DFT results

LaPd3Se4 [Pm-3n, No. 223]
functional: r2SCAN
remark: metallic, and in good metals electrons carry most of the heat
B/G: 3.33
longitudinal wave velocity: 4.21 km/s
S-wave velocity VS: 1.95 km/s
Debye sound velocity vD: 2.20 km/s
Debye temperature θD: 233 K
minimum lattice contribution to the thermal conductivity: 0.57 W/m-K

BiCaFSe2 [P4/nmm, No. 129]
functional: r2SCAN+rVV10
B/G: 2.54
longitudinal wave velocity: 3.81 km/s
S-wave velocity VS: 1.93 km/s
Debye sound velocity vD: 2.17 km/s
Debye temperature θD: 225 K
minimum lattice contribution to the thermal conductivity: 0.52 W/m-K

GeO4Ti [I-4m2, No. 119]
functional: r2SCAN
B/G: 2.67
longitudinal wave velocity: 8.11 km/s
S-wave velocity VS: 4.05 km/s
Debye sound velocity vD: 4.55 km/s
Debye temperature θD: 609 K
minimum lattice contribution to the thermal conductivity: 1.8 W/m-K

Zn2MoO4(TeO3) [P21]
functional: r2SCAN
B/G: 1.99
longitudinal wave velocity: 4.15 km/s
S-wave velocity VS: 2.27 km/s
Debye sound velocity vD: 2.54 km/s
Debye temperature θD: 312 K
minimum lattice contribution to the thermal conductivity: 0.83 W/m-K

AgAuPd3Sr [P-6m2, No. 187]
functional: r2SCAN
remark: metallic, and in good metals electrons carry most of the heat
B/G: 2.38
longitudinal wave velocity: 4.08 km/s
S-wave velocity VS: 2.12 km/s
Debye sound velocity vD: 2.37 km/s
Debye temperature θD: 261 K
minimum lattice contribution to the thermal conductivity: 0.64 W/m-K

AuO3Se [P-1, No. 2]
functional: r2SCAN+rVV10
B/G: 2.10
longitudinal wave velocity: 2.72 km/s
S-wave velocity VS: 1.47 km/s
Debye sound velocity vD: 1.64 km/s
Debye temperature θD: 197 K
minimum lattice contribution to the thermal conductivity: 0.51 W/m-K

MgNb2Ir3Sb3 [Cc]
functional: r2SCAN
B/G: 2.25
longitudinal wave velocity: 4.94 km/s
S-wave velocity VS: 2.61 km/s
Debye sound velocity vD: 2.92 km/s
Debye temperature θD: 320 K
minimum lattice contribution to the thermal conductivity: 0.77 W/m-K

CoCs2I4 [Pnma, No. 62]
functional: r2SCAN+U+rVV10
B/G: 2.45
longitudinal wave velocity: 2.05 km/s
S-wave velocity VS: 1.06 km/s
Debye sound velocity vD: 1.18 km/s
Debye temperature θD: 99 K
minimum lattice contribution to the thermal conductivity: 0.18 W/m-K

LiPbYb [P-6m2, No. 187]
functional: r2SCAN
remark: metallic, and in good metals electrons carry most of the heat
B/G: 1.13
longitudinal wave velocity: 3.11 km/s
S-wave velocity VS: 1.98 km/s
Debye sound velocity vD: 2.18 km/s
Debye temperature θD: 223 K
minimum lattice contribution to the thermal conductivity: 0.46 W/m-K

Mo5Ti2 [R-3m, No. 166]
functional: r2SCAN
remark: metallic, and in good metals electrons carry most of the heat
B/G: 2.99
longitudinal wave velocity: 6.03 km/s
S-wave velocity VS: 2.90 km/s
Debye sound velocity vD: 3.26 km/s
Debye temperature θD: 388 K
minimum lattice contribution to the thermal conductivity: 1.1 W/m-K

chalcopyrite InLiSe2 [I-42d, No. 122]
functional: r2SCAN+rVV10
B/G: 2.45
longitudinal wave velocity: 3.52 km/s
S-wave velocity VS: 1.81 km/s
Debye sound velocity vD: 2.02 km/s
Debye temperature θD: 204 K
minimum lattice contribution to the thermal conductivity: 0.45 W/m-K
lab value: InLiSe2 (Pna21): Debye temperature = 265 K (calorimetric, adiabatic microcalorimetry from 2 K)

B4RuYb [Pbam, No. 55]
functional: r2SCAN
remark: metallic, and in good metals electrons carry most of the heat
B/G: 1.18
longitudinal wave velocity: 7.30 km/s
S-wave velocity VS: 4.60 km/s
Debye sound velocity vD: 5.06 km/s
Debye temperature θD: 702 K
minimum lattice contribution to the thermal conductivity: 2.0 W/m-K

BiMnO4 [I4_1md, No. 109]
functional: r2SCAN+U
remark: metallic, and in good metals electrons carry most of the heat
B/G: 2.40
longitudinal wave velocity: 5.64 km/s
S-wave velocity VS: 2.92 km/s
Debye sound velocity vD: 3.26 km/s
Debye temperature θD: 422 K
minimum lattice contribution to the thermal conductivity: 1.2 W/m-K

HfNb5C4 [C2/m]
functional: r2SCAN
remark: metallic, and in good metals electrons carry most of the heat
B/G: 2.02
longitudinal wave velocity: 6.73 km/s
S-wave velocity VS: 3.68 km/s
Debye sound velocity vD: 4.10 km/s
Debye temperature θD: 514 K
minimum lattice contribution to the thermal conductivity: 1.4 W/m-K

ordered Zr0.5Ti0.5Mn [P4/mmm, No. 123]
functional: r2SCAN
remark: metallic, and in good metals electrons carry most of the heat
B/G: 2.32
longitudinal wave velocity: 4.46 km/s
S-wave velocity VS: 2.33 km/s
Debye sound velocity vD: 2.61 km/s
Debye temperature θD: 303 K
minimum lattice contribution to the thermal conductivity: 0.77 W/m-K

Ca5FSi3 [I4/mcm, No. 140]
functional: r2SCAN
remark: metallic, and in good metals electrons carry most of the heat
B/G: 1.36
longitudinal wave velocity: 6.43 km/s
S-wave velocity VS: 3.92 km/s
Debye sound velocity vD: 4.33 km/s
Debye temperature θD: 448 K
minimum lattice contribution to the thermal conductivity: 0.96 W/m-K